formula, space group, method, remark, bulk modulus [GPa], observed
PdNiSn2, Pmn2_1, MACE-MPA-0 (machine-learned potential), -, 85, -
TiSiO4, Cmmm, MACE-MPA-0+D3(BJ) (machine-learned potential), -, 262, -
ordered Mg0.25Zn0.75Se0.5Te0.5, P3m1, PET-OMat-S (machine-learned potential), -, 44, -
Mn2Fe3, C2/m, MACE-MPA-0 (machine-learned potential), -, 103, "Mn2Fe3 (alloy, Fm-3m): bulk modulus = 123 GPa (293 K, ultrasonic pulse-echo overlap)"
ordered K0.5Rb0.5AuO2, Amm2, MACE-MPA-0+D3(BJ) (machine-learned potential), doubtful: it relaxed to a cell whose proportions differ from the given one's by over 8%, 33, -
NbTi3O8, C222, SevenNet-l3i5 (machine-learned potential), -, 154, -
Pb3ZnS2Se2, I4/mmm, PET-OMAD-S (machine-learned potential), -, 54, -
NaCl-type SnS, -, SevenNet-0 (machine-learned potential), -, 53, SnS (alpha): bulk modulus = 36.6 GPa
InB2P2As, I-4m2, PET-OMat-S (machine-learned potential), -, 104, -
ordered Hg0.5Cd0.5S, P3m1, Stillinger-Weber (force field), -, 65, -
RuPd2NiSi8, Cm, PET-OMat-S (machine-learned potential), -, 137, -
Ta2Nb2AsN3, C2, PET-OMAD-S (machine-learned potential), -, 246, -